formula; space group; system; experimental value; functional; remark; theoretical Eg [eV]
tetragonal La4Cu4O4SSe3; P4mm, #99; uniaxial strain ∥ [110]: +1.6%, transverse dimensions constant; -; evGW0@PBEsol; -; 2.7
tetragonal MnRh3Al2; P4/mmm, #123; -; -; PBEsol+DMFT; not the ground state; 0.0
VSn2PtS8; P-3m1; on the lattice of VSn2PtSe8; -; PBEsol+DMFT; -; 0.0
triclinic BaSi7P10; P1, #1; -0.8% (001) biaxial strain; -; DFT-HSE06; -; 1.3
BeAs2; C2/c; -; -; TPSSh; -; 1.0
trigonal Mg3Pd4Ga2; P-3m1, #164; -; -; SOGGA; -; 0.0
tetragonal CaTiO3; -; -; CaTiO3 (Pnma): band gap = 3.4 eV (ceramic, approximate); WC; -; 2.3
velikite (Cu2HgSnS4); -; under 8 GPa pressure; Cu2HgSnS4 (I-42m) at ambient pressure: band gap = 0.83 eV (powder, UV/Vis/NIR diffuse reflectance); DFT-r2SCAN; -; 0.2
monoclinic ordered Hf0.5Zr0.5Mo2O8; C2/m, #12; +2% uniaxial deformation along [100]; -; DFT-HSE06; -; 4.3
tetragonal Sr3Hf2S7; I4/mmm, #139; cell parameters taken from Ba3Hf2S7; -; DFT-PBEsol; -; 0.5
Nb2CoNiSi4; Pm; -; -; DFT-HSE06; -; 0.0
hexagonal ZnTe; P63mc, #186; -; ZnTe (P63mc): band gap = 2.3 eV (nanostructure, micro-photoluminescence of single nanowires at room temperature); DFT (LDA); -; 1.3
rhombohedral Au5Sn; R32, #155; +3% (0001) biaxial strain; unstrained Au5Sn (R32): band gap = 0 eV (a metal, no gap); DFT-HSE06; -; 0.0
SnGe5Pb2; Pmm2; -1.5% uniaxial strain along [001]; -; DFT-HSE06; -; 0.0
PtAgSn6; R-3; -; -; DFT-HSE06; -; 0.0
tetragonal TiAg5; P4/mmm, #123; -; -; PBEsol+DMFT; -; 0.0
orthorhombic MgSnO3; Cmcm, #63; -; MgSnO3 (phase not stated): optical gap = 3.38 eV (film, direct allowed, spray-deposited from 1:1 Mg:Sn solution, annealed at 500 C, Tauc plot); DD-RSH-CAM; -; 5.0
GeHfO3; R3m; -; -; r2SCAN0; -; 5.7
monoclinic AuCl3; P21/c, #14; under 4 GPa pressure; -; evGW0@PBEsol; -; 2.8
orthorhombic CoMn7B4; Amm2, #38; -; -; PBEsol+DMFT; -; 0.0
rhombohedral SrZnGe2O6; R-3, #148; -; -; DFT-HSE06; -; 4.8
trigonal CsGeSbCl6; P312, #149; -; -; DFT-r2SCAN; -; 3.4
CaIrO3-type MgGeO3; -; +1% (001) biaxial strain; unstrained MgGeO3 (Pbca): optical gap = 5.68 eV (polycrystal, 295 K, diffuse reflectance); DFT-HSE06; -; 4.5
triclinic C6H16CoN10O8; P-1, #2; +3.6% (001) biaxial strain; -; r2SCAN+D3(BJ); -; 1.9
rhombohedral In3Ga4P6As; R3m, #160; +1% (0001) biaxial strain; -; DFT-r2SCAN; -; 1.0
Ag2BiSbS2Cl4; Amm2; -; -; DFT-r2SCAN; -; 1.1
triclinic C4H10O; P1, #1; -; -; HSE06+D3(BJ); -; 7.5
Hf2CSe; P63/mmc; -; -; MGGAC; -; 0.0
rhombohedral In2Ga5P7; R3m, #160; +1.5% uniaxial deformation along [0001]; -; DFT-r2SCAN; -; 1.3
rhombohedral ordered HgSi0.25Ge0.75; R3m, #160; cell parameters taken from Sn4SiGe3; -; WC; -; 0.0
tetragonal AgAlTe2; I-42d, #122; -; band gap = 2.27 eV (chalcopyrite, direct); DFT (LDA); -; 1.0
tetragonal Rb3MnCl5; I4/mcm, #140; -; -; HISS; -; 6.1